First-principles data

According to PET-MAD-S 1.6 (machine-learned potential), GeWO5 (I4mm) has a mean atomic volume of 16.0 Å³ per atom.
According to SevenNet-0 (machine-learned potential), SnCd2Se2Te (P3m1) (at 3 GPa) has a mean atomic volume of 25.2 Å³ per atom.
At the Stillinger-Weber (force field) level, Hg5SSe4 (R3m) shows a mean atomic volume of 27.5 Å³ per atom.
At the SevenNet-0 (machine-learned potential) level, LiLaSn2O6 (I-42m) shows a mean atomic volume of 13.1 Å³ per atom.
According to MACE-MPA-0 (machine-learned potential), BaMnSb2 (I4/mmm) (-2.4% biaxial strain in the (001) plane) (remark: not the ground state) has a mean atomic volume of 29.9 Å³ per atom. Experimentally, unstrained BaMnSb2 (I4/mmm) has a volume of 31.22 Å³/atom (diffraction).
According to SevenNet-0 (machine-learned potential), LiVAsO5 (Pnma) (-0.75% uniaxial strain along [100]) has a mean atomic volume of 11.9 Å³ per atom. In the lab, unstrained LiVAsO5 (Pnma) shows a volume of 11.39 Å³/atom (diffraction).
According to PBE, PdPtGeSi (Pm) (at 7.5 GPa) has a mean atomic volume of 15.3 Å³ per atom.
At the PET-MAD-S 1.6 (machine-learned potential) level, BaTaO3 (P63/mmc) shows a mean atomic volume of 14.5 Å³ per atom.
At the MEAM (force field) level, L11 NiCu (R-3m) (-1.5% uniaxial strain along [0001]) shows a mean atomic volume of 11.3 Å³ per atom.
According to PBE, wurtzite InSb (P63mc) (started as Cmc21) has a mean atomic volume of 36.5 Å³ per atom. Measurements on InSb (F-43m) find a volume of 33.98 Å³/atom (diffraction).
At the MACE-MPA-0 (machine-learned potential) level, α-Sr2CrO4 (I4/mmm) (remark: not the ground state) shows a mean atomic volume of 13.5 Å³ per atom. As measured, Sr2CrO4 (Pna21) has a volume of 14.80 Å³/atom (diffraction).
According to PBE, Cu2Co3Ni3 (R-3m) has a mean atomic volume of 11.2 Å³ per atom.
According to rigid-ion Morse (force field), SrAl2TiO6 (P4/mmm) has a mean atomic volume of 10.4 Å³ per atom.
According to PBE+U, Sr2GdReO6 (Fm-3m) has a mean atomic volume of 14.9 Å³ per atom.
At the PBE level, AuIn (Cmmm) shows a mean atomic volume of 21.7 Å³ per atom.
According to MACE-MPA-0 (machine-learned potential), Al2AsSb (R3m) has a mean atomic volume of 26.4 Å³ per atom.
According to SevenNet-0 (machine-learned potential), CdTaO3 (Pm-3m) has a mean atomic volume of 13.0 Å³ per atom.
At the PBE level, KSrTiBiO6 (F-43m) shows a mean atomic volume of 13.6 Å³ per atom.
According to PBE+D3(BJ), GaAlP2 (P3m1) has a mean atomic volume of 20.5 Å³ per atom.
At the SevenNet-l3i5 (machine-learned potential) level, HfZrTiN3 (P3m1) (+1% uniaxial strain along [0001]) shows a mean atomic volume of 11.3 Å³ per atom.
At the PBE level, V3Al2B (P4132) shows a mean atomic volume of 12.9 Å³ per atom.
At the PET-OMat-S (machine-learned potential) level, MgCd2ZnTe4 (I-4) shows a mean atomic volume of 34.1 Å³ per atom.
According to PBEsol, KNa2AgO2 (I4mm) has a mean atomic volume of 18.2 Å³ per atom.
According to PBEsol, Cs2LiCoF6 (R-3m) (-1% biaxial strain in the (0001) plane) has a mean atomic volume of 15.3 Å³ per atom.